DFT results

GeSi₉ (Cm, no. 8) by GFN1-xTB (tight binding) → volume 22 Å³/atom
Ti₂CaBaO₆ (Amm2, no. 38), (001)-plane biaxial strain: -1% by PET-MAD-S 1.6 (machine-learned potential) → volume 12 Å³/atom
CSi₁₃ (R3, no. 146) by DFT-LDA → volume 18 Å³/atom
Zr₃HfO₈ (P4̄2m, no. 111) by DFT (PBE) → volume 11 Å³/atom
paraelectric SbSI, ε_[010] = +1.2%, uniaxial by SevenNet-l3i5+D3(BJ) (machine-learned potential) → volume 29 Å³/atom; vs measured: unstrained SbSI (Pnma): volume = 29.49 Å³/atom (diffraction)
Ti₂ZrBa₃O₉ (Amm2, no. 38) by MACE-MPA-0+D3(BJ) (machine-learned potential) → volume 14 Å³/atom
NbGe₂ (I4/mmm, no. 139), at a pressure of 3 GPa by DFT (PBE) → volume 16 Å³/atom
Au₃Pb₂Sb₃O₈ (R32, no. 155) by SevenNet-0 (machine-learned potential) → volume 16 Å³/atom
Ti₃HfO₈ (Immm, no. 71), ε_[010] = +0.75%, uniaxial by DFT (PBE) → volume 11 Å³/atom
2H-Ag by DFT (PBE) → volume 18 Å³/atom; vs measured: volume = 17.81 Å³/atom (diffraction)
W (Pm3̄n, no. 223) by EAM (force field) → volume 17 Å³/atom; vs measured: volume = 16.42 Å³/atom (diffraction)
Ge₂Bi₄Se₃Te₅ (R3m, no. 160) by optB88-vdW → volume 31 Å³/atom
AlGaSb₂ (Pmc2₁, no. 26) by DFT (PBE) → volume 30 Å³/atom
Ga2Al2SiO8 (Cm), +0.75% biaxial strain in the (001) plane by r2SCAN meta-GGA → volume 10 Å³/atom
PbHgAuP₂ (Cm, no. 8) by PET-OMat-S (machine-learned potential) → volume 24 Å³/atom
TaTiSi₄ (F222, no. 22) by r2SCAN meta-GGA → volume 14 Å³/atom
B2 CsI by r2SCAN+D3(BJ) → volume 48 Å³/atom; vs measured: volume = 47.62 Å³/atom (diffraction)
Li2SrTaNbO7 (I4mm) by DFT (PBEsol) → volume 12 Å³/atom
BiTeCl (P6₃mc, no. 186), (0001)-plane biaxial strain: -1% by DFT-LDA → volume 30 Å³/atom
AlGaNSb (P3m1, no. 156) by DFT (PBE) → volume 18 Å³/atom
Al₂CuRu (P4/mmm, no. 123) by r2SCAN meta-GGA → volume 13 Å³/atom
ZnMg₃O₄ (Pm3̄m, no. 221), (001)-plane biaxial strain: -0.8% by PET-MAD-S 1.6 (machine-learned potential) → volume 9 Å³/atom
LaScTa2O8 (Cm), -0.75% uniaxial strain along [001] by SevenNet-0 (machine-learned potential) → volume 14 Å³/atom
VTiN₂ (Pmm2, no. 25) by PET-MAD-S 1.6 (machine-learned potential) → volume 9 Å³/atom
WSSe (Cm, no. 8), (100)-plane biaxial strain: -0.8% by PET-MAD-S 1.6+D3(BJ) (machine-learned potential) → volume 19 Å³/atom
YIn₃Sc₄N₈ (Pm, no. 6), (001)-plane biaxial strain: -1.6% by r2SCAN meta-GGA → volume 12 Å³/atom
Ru₃PrB₂ (P6/mmm, no. 191), (0001)-plane biaxial strain: -3% by DFT (PBEsol) → volume 12 Å³/atom; vs measured: unstrained Ru3PrB2 (P6/mmm): volume = 13.32 Å³/atom (diffraction)
TaNbLi₂O₆ (R3, no. 146) by DFT-LDA → volume 11 Å³/atom
Ga₂AsBi (P4̄m2, no. 115) by SCAN → volume 23 Å³/atom
In2PAs (R3m), +1.5% biaxial strain in the (0001) plane by PET-OMat-S (machine-learned potential) → volume 29 Å³/atom
galena (PbS) by AM05 → volume 26 Å³/atom; vs measured: volume = 25.86 Å³/atom (120 K, diffraction)
Ti3Ta2Nb2N7 (R3m), at 12 GPa by PET-OMAD-S (machine-learned potential) → volume 10 Å³/atom